Compound; Symmetry; System; Theory; Remark; Result; experiment
SnMg3S4; P4/mmm; -; PET-OMAD-S (machine-learned potential); -; bulk modulus 68 GPa; -
Ti3AlC; Pm-3m; -; optB88-vdW; -; density of states within about 0.2 eV of the Fermi level 0.611 states/eV per atom; -
In3AlSb3As; Cm; -1.5% uniaxial strain along [100]; GGA-PBEsol; -; lowest optical phonon at the zone centre (negative if imaginary) 42.17 cm⁻¹; -
AlInPAs; Pmm2; -2.4% biaxial strain parallel to (010); HSE; -; calculated smallest direct gap 1.783 eV; -
Ta2C; P-31m; -; GGA-PBEsol; -; calculated band gap 0.00 eV; Ta2C (hexagonal): band gap = 0 eV (metallic, no gap)
Pd2Mn; C2/m; -; r²SCAN; not the ground state; net magnetic moment 1.56 μB per atom; -
SnSr4P; P4/mmm; -; DFT-LDA; -; formation energy -0.75 eV per atom; -
Ni2Y2Te; P-6m2; -; GGA-PBEsol; -; resistivity at 300 K 87.5 μΩ cm; -
Pd2Ta; Cmcm; -; r²SCAN; doubtful; volume 15.8 Å³ per atom; Pd2Ta (Immm): volume = 15.36 Å³/atom (diffraction)
NiAs-type TiAs; -; shear strain of +1.5% between the [11-20] and [1-100] directions; LAK; -; calculated band gap 0.00 eV; -
Ir2ZrCa; P4/mmm; biaxially strained by -4.5% in the (001) plane, cell otherwise fixed; r²SCAN; doubtful; mean Fermi velocity 7.746 10⁵ m/s; -
CaMg7O8; P3m1; -; HSE; -; formation energy -2.74 eV per atom; -
Be3MgSe4; P-43m; -; GGA-PBEsol; -; bulk modulus 70 GPa; -
NbScMg2O6; R3; -; GGA-PBEsol; -; "lowest optical phonon at the zone centre (negative if imaginary) 206.3 cm⁻¹; mean electronic relative permittivity 4.577; long-wavelength refractive index (mean over directions) 2.139; birefringence (extraordinary less ordinary index) -0.041"; -
W2SiGe; P2/m; in the Ti2SiGe lattice; r²SCAN; doubtful: a control may not isolate what it is meant to, or may not be quite as described; "density of states within about 0.2 eV of the Fermi level 0.787 states/eV per atom; mean Fermi velocity 4.645 10⁵ m/s; Drude plasma energy (mean over directions) 6.261 eV; resistivity times mean free path, ρλ (mean over directions) 7.162 10⁻¹⁶ Ω m²"; -
K4Rb2Au4BrCl; I-4m2; -; HSE; doubtful: it includes the strain energy of another functional's geometry; energy of mixing from Rb6Au4BrCl and K6Au4BrCl in the I4/mmm structure 0.306 meV/atom; -
NbKO2; R3m; -; GGA-PBEsol; -; long-wavelength refractive index (mean over directions) 2.860; -
Y2ZrZn; P4mm; -; DFT-LDA; -; volume 23.2 Å³ per atom; -
MgHg3Te4; P-43m; -; PET-OMAD-S (machine-learned potential); without LO-TO splitting; highest zone-center phonon frequency 234 cm⁻¹; -
B19 CdAu; Pmma; on the lattice of ZrAu; r2SCAN+SOC; -; "density of states within about 0.2 eV of the Fermi level 0.301 states/eV per atom; mean Fermi velocity 11.90 10⁵ m/s"; -
Ti2In2O7; C2/m; -1% biaxial strain parallel to (001); HSE; -; "longest distance from O to its first shell of neighbours 1.879 Å; strain normal to the (001) plane 1.103 %"; -
VFe2Rh; I4/mmm; -; BEEF-vdW; doubtful; "density of states within about 0.2 eV of the Fermi level 1.076 states/eV per atom; mean Fermi velocity 2.668 10⁵ m/s; spin polarisation near the Fermi level -58.35 %; largest spin moment on one atom 2.469 μB"; -
Pd2LaSrP2; P-3m1; -; vdW-DF3-opt2; -; density of states within about 0.2 eV of the Fermi level 0.247 states/eV per atom; -
NiZrTi2; P4/mmm; -; HSE; -; lowest optical phonon at the zone centre (negative if imaginary) 117.8 cm⁻¹; -
Nb2O5; C2/m; uniaxial [100] strain of -0.8%; GGA-PBEsol; -; volume 17.6 Å³ per atom; unstrained Nb2O5 (C2/m): volume = 14.64 Å³/atom (diffraction)
Al2SSe2; Imm2; -; GGA-PBEsol; -; bulk modulus 31 GPa; -
MgZn3SeTe3; R3m; -; PET-MAD-S 1.6 (machine-learned potential); -; "elastic constant C44 17.88 GPa; Poisson's ratio (Hill average) 0.303; longitudinal speed of sound in a polycrystal 3.884 km/s; transverse speed of sound in a polycrystal 2.065 km/s; elastic Debye temperature 226.1 K"; -
HfTiN2O; I4mm; -; GGA-PBEsol; -; volume 15.6 Å³ per atom; -
La2RbCsO4; P-6m2; -; PET-OMat-S+D3(BJ) (machine-learned potential); -; "elastic constant C44 17.57 GPa; Poisson's ratio (Hill average) 0.295; longitudinal speed of sound in a polycrystal 4.376 km/s; transverse speed of sound in a polycrystal 2.360 km/s; elastic Debye temperature 287.8 K"; -
Ta5Si; R-3m; -; HISS; "doubtful: the cells may differ in a second way, such as a distortion that only some of them made, so their differences needn't come from the stated change; without LO-TO splitting"; highest zone-center phonon frequency 518 cm⁻¹; -
SbNbO4; Cmc21; +0.8% biaxial strain in the (001) plane; SG4; -; calculated smallest direct gap 2.351 eV; unstrained SbNbO4 (Pna21): band gap = 3.12 eV (powder)
PbK2GeBr6; R3; under an applied pressure of 3 GPa; r²SCAN; -; calculated band gap 2.19 eV; -